NaIn₂GaI₄ (P2/m), uniaxial [001] strain of -1.5% by r2SCAN → calculated energy band gap 1.61 eV
BeCdSe2 (Cm), at 0.5 GPa by mTASK → calculated energy band gap 3.24 eV
Pd₆CuAu₂Zn₃ (Cmmm), external pressure of 20 GPa by HSE06 → calculated energy band gap 0.00 eV
TiW₂Ir (P4₂/mmc), in the TiV₂Ir lattice by TASK → calculated energy band gap 0.00 eV
GaBrI₂ (P-1), external pressure of 8 GPa by r2SCANh → calculated energy band gap 1.95 eV
Sn₂Cd₂Se₃Te (Pm) by HSE06 → calculated energy band gap 0.00 eV
LiTiRhPb (F-43m) by HSE06 → calculated energy band gap 1.45 eV
CaMg₃P₂N₆ (P1) by HISS+SOC → calculated energy band gap 5.63 eV
Ag₃VTe₄ (P-43m), (110) in-plane biaxial strain of -2% by HISS (remark: doubtful: the k-points may have missed a band edge, or a crossing of bands) → calculated energy band gap 1.42 eV
chalcostibite copper antimony disulfide by GLLB-SC → calculated energy band gap 1.89 eV [experiment: band gap 1.5 eV]
MgZnSe₂ (P-4m2), external pressure of 3 GPa by WC → calculated energy band gap 1.90 eV
CaCu₂Sn₂ (C2/m), uniaxial [001] strain of -1.5% by BLYP → calculated energy band gap 0.00 eV
Sr₂OIBr (Ima2), (100) in-plane biaxial strain of +0.75% by r2SCANh → calculated energy band gap 4.71 eV
Sr₂AgZn (P4/mmm) by SG4 → calculated energy band gap 0.00 eV
Cs2TiBr4Cl2 (I4/mmm) by LDA → calculated energy band gap 1.38 eV
CsC2O2 (C2/m) by N12-SX → calculated energy band gap 4.28 eV
Ca₃CoC₄ (C2/m), (100) in-plane biaxial strain of -1% by HSE06 → calculated energy band gap 0.00 eV
BiSbTe₅ (Cm), -3% strain along the [010] axis, no transverse cell relaxation by evGW0@r2SCAN → calculated energy band gap 0.67 eV
NbZn (P2₁/m), in the MoZn lattice by HSE06 → calculated energy band gap 0.00 eV
Al₂S₂IBr (Cm) by HSE06+D3 → calculated energy band gap 2.84 eV
Ag₅Y (P4/mmm) by HSE06 → calculated energy band gap 0.00 eV
Ca₄Bi₆O₁₃ (Amm2) by r2SCAN+D3(BJ) → calculated energy band gap 2.30 eV [experiment: band gap 2.82 eV (powder, diffuse reflectance)]
TaGe (I41md) by TM → calculated energy band gap 0.00 eV
InGaB2N4 (I-42m) by DD-PBE0 → calculated energy band gap 3.23 eV
TaAl2W3 (P4/mmm) by r2SCAN → calculated energy band gap 0.00 eV
HfZrSe₂Te₂ (P-3m1), (0001) in-plane biaxial strain of -0.5% by LDA → calculated energy band gap 0.00 eV
ZrMoSe₄ (Pmmn), in the ZrMoS₄ lattice by PBEsol → calculated energy band gap 0.00 eV
lanthanum lutetium oxide (LaLuO₃) (Pnma) by HSE06 → calculated energy band gap 6.31 eV [experiment: optical gap 5.6 eV (perovskite)]
NaTlBa2Br6 (R3) by SOGGA11-X → calculated energy band gap 6.39 eV
pyrochlore Lu₂V₂O₇ (Fd-3m) by PBEsol+DMFT → calculated energy band gap 0.66 eV
Li2GeF6 (P-31m) by HSE06 → calculated energy band gap 8.92 eV
Ag7TaO6 (R3) by DD-RSH-CAM → calculated energy band gap 2.01 eV